Calculated properties

Ba2ZrTiO6 (Fm-3m, #225) was studied in SevenNet-l3i5+D3(BJ) (machine-learned potential), where its energy relative to the P4/mmm phase equals -14.63 meV atom⁻¹.
Within PBE+D3(BJ), ZrSnS2Se2 (P2/m, #10) ((100) biaxial strain, ε = +3%) is found to have a longest Se–neighbour distance in the first coordination sphere of 2.764 Å and a relative change in the (100) interplanar spacing of -2.757 %.
Within DFT (r2SCAN), a 2D sheet of TiSnS4 (constrained to the ZrSnS4 lattice) is found to have an EA of 6.43 eV.
Within PET-MAD-S 1.6 (machine-learned potential), Ba2SrTi3O9 (P4mm, #99) ((001) biaxial strain, ε = +1.6%) is found to have a mean atomic volume of 12.8 A^3/atom.
In2Ga3P5 (R3m) (on the lattice of In2Ga3As5) was studied in DFT (PBE), where its calculated band gap equals 0.00 eV. When Ga0.6In0.4P (alloy, F-43m) is measured, the optical gap is 1.85 eV (approximate, 3.5-4 nm film made by ion implantation on GaP(111), optical absorption).
Within DFT (PBEsol), Hg4SeS3 (P-43m, #215) (remark: doubtful) is found to have a Hill shear modulus of 13.68 GPa, a polycrystalline Young's modulus (Hill) of 38.05 GPa, a stiffness matrix element C11 of 67.08 GPa, a stiffness matrix element C12 of 53.55 GPa, a stiffness matrix element C44 of 21.85 GPa and a Voigt-Reuss-Hill Poisson ratio ν_VRH of 0.391.
Within DFT (PBE), rhombohedral barium metatitanate (uniaxial strain ε = -0.8% along [0001]) is found to have a mean atomic volume of 13.4 A^3/atom. Experimentally, unstrained BaTiO3 (R3m) has a volume of 12.84 Å³/atom (diffraction).
Within DFT (PBEsol), LaIr3GeSi (P6/mmm) (-1.5% biaxial strain in the (0001) plane) is found to have a strain-induced change in total energy of 9.198 meV atom⁻¹ and an average in-plane normal stress (+ tensile, − compressive) of -5.875 GPa.
Within DFT (PBEsol), Si3C2Ge (P3m1, #156) is found to have a density of states within about 0.4 eV of the Fermi energy of 0.187 states/eV per atom.
HgZn3S4 (P3m1, #156) ((0001) biaxial strain, ε = +1.5%) was studied in PET-OMat-S (machine-learned potential), where its mean atomic volume equals 22.2 A^3/atom.
Within MACE-MPA-0 (machine-learned potential), magnesium silicon nitride (MgSiN2) (P-6m2, #187) is found to have a mean atomic volume of 10.4 A^3/atom.
W2SSe3 (P3m1) (+0.75% biaxial strain in the (0001) plane) was studied in PBE+D3(BJ) (remark: doubtful), where its average ε∞ equals 12.84 and its isotropically averaged refractive index n(λ → ∞) equals 3.583.